DFT results

Formula, Symmetry, Case, Method, Remark, Result, observed
magnesium nickel silicide (Mg6Ni16Si7), "Fm-3m, No. 225", -, r2SCAN+rVV10, -, bulk modulus B_0 170 GPa, -
V4Al5 intermetallic, "C2/m, No. 12", (310)-oriented surface, r2SCAN, -, workfunction 4.38 eV, -
zinc-blende MgS, -, -, r2SCAN+rVV10, -, volume 22.5 Å^3/atom, MgS (Fm-3m): volume = 17.61 Å³/atom (diffraction)
SbSc3Te3, "I4132, No. 214", hydrogen interstitial, r2SCAN+rVV10, -, E_bind (single H interstitial) -1.11 eV; volume change on inserting one H atom 4.1 Å³; net spin moment change of the simulation cell after inserting one hydrogen atom 0.00 μ_B, -
GeHf3N, "Cmcm, No. 63", boron interstitial, r2SCAN, -, E_bind (single B interstitial) -1.59 eV; volume change on inserting one B atom 9.7 Å³; net spin moment change of the simulation cell after inserting one boron atom 0.00 μ_B, -
barium lanthanum magnesium oxide (BaLa2MgO5), "I4/mcm, No. 140", -, r2SCAN, -, mass density 6.21 g cm⁻³; energy relative to competing phases 28 meV per atom; cohesive energy (E_coh) 6.17 eV atom⁻¹, -
YZrCo7 intermetallic, "R-3m, No. 166", (01-12)-oriented surface, r2SCAN, -, E_surf 2.10 J/m2, -
TaBe3 intermetallic, "R-3m, No. 166", -, LDA, -, shear modulus of elasticity 151 GPa; modulus of elasticity 353 GPa, -
Cu3Au-type GeMn3, -, -, r2SCAN, -, mass density 7.13 g cm⁻³; energy relative to competing phases 21 meV per atom; density of states at the Fermi level 0.54 per eV per atom, -
mercury indium bromide (Hg2InBr), "Cmcm, No. 63", (101)-oriented surface, r2SCAN+rVV10, -, E_surf 0.29 J/m2, -
Cs3K intermetallic, "P63/mmc, No. 194", (10-12)-oriented surface, r2SCAN+rVV10, perhaps lowered by a distortion, E_surf 0.12 J/m2, -
emplectite (BiCuS2), -, -, r2SCAN+rVV10, -, mass density 6.48 g cm⁻³; energy relative to competing phases -3 meV per atom; cohesive energy (E_coh) 3.58 eV atom⁻¹, "density = 6.38 g/cm³ (emplectite, 298 K, specific gravity)"
BaV8O16, P-1, -, r2SCAN+U, -, surface V_O formation energy 2.93 eV, -
KYP2O7, P21/m, -, a fit to the RPA's screening (on r2SCAN's bands), -, screening parameter 1.36 Å⁻¹, -
cadmium zinc nickel oxide (CdZn3Ni36O40), "P-1, No. 2", -, HSE06, -, calculated E_g 3.94 eV, -
CdGaSbS, Pca21, -, HSE06, -, calculated minimum direct band gap 1.40 eV, -
CaLa2Se4, I-42d, -, r2SCAN+rVV10, -, ΔE_f -2.34 eV atom⁻¹, -
gallium aluminum oxide (GaAlO2), "R-3m, No. 166", (0001)-oriented surface, r2SCAN, may be polar, E_surf 1.87 J/m2, -
beta-MgPd3, "Pm-3m, No. 221", -, r2SCAN, -, mass density 9.39 g cm⁻³; energy relative to competing phases 8 meV per atom; cohesive energy (E_coh) 3.96 eV atom⁻¹; density of states at the Fermi level 0.92 per eV per atom, -
potassium gadolinium bromide (K3GdBr6), "C2, No. 5", -, r2SCAN+rVV10, the magnetic order is undecided, total magnetic moment per atom 0.70 μB per atom, -
Au2(SeO3)2(SeO4), Cmc21, Ta on Se's site, "the study of a defect (r2SCAN+rVV10, against HSE06's band edges, with one trapped carrier's self-interaction removed)", -, E_f(defect) at E_F = (E_V + E_C)/2 for the most favorable chemical potentials 1.82 eV, -
Ge3SeTe2, "P-3m1, No. 164", -, r2SCAN, -, total magnetic moment per atom 0.00 μB per atom, -
tantalum nitride (Ta5N6), "P63/mcm, No. 193", (11-20)-oriented surface, PBEsol, -, E_surf 2.46 J/m2, -
Zr2IrAl3 intermetallic, "R-3m, No. 166", (01-12)-oriented surface, r2SCAN, -, E_surf 2.07 J/m2, -
hafnium germanide (Hf3Ge), "P42/n, No. 86", (201)-oriented surface, r2SCAN+rVV10, -, workfunction 3.73 eV, -
SrPd3Cu2 intermetallic, "P6/mmm, No. 191", -, r2SCAN, -, calculated E_g 0.00 eV, -
BaGa2As2O7, R32, -, HSE06, -, calculated minimum direct band gap 5.55 eV, -
technetium silicide (Tc5Si3), "I4/mcm, No. 140", -, r2SCAN, -, total magnetic moment per atom 0.00 μB per atom, -
AgAsO6Te, "P-31c, No. 163", -, HSE06, -, calculated E_g 2.11 eV, -
Pr2MgIr2 intermetallic, "Immm, No. 71", (011)-oriented surface, r2SCAN, -, E_surf 1.13 J/m2, -
Fe3Sn4 intermetallic, "C2/m, No. 12", (20-1)-oriented surface, RPBE, -, E_surf 0.68 J/m2, -
o-HfO2, "Pca21, No. 29", nickel interstitial, r2SCAN, -, E_bind (single Ni interstitial) -4.10 eV; volume change on inserting one Ni atom 7.8 Å³; net spin moment change of the simulation cell after inserting one nickel atom 0.00 μ_B, -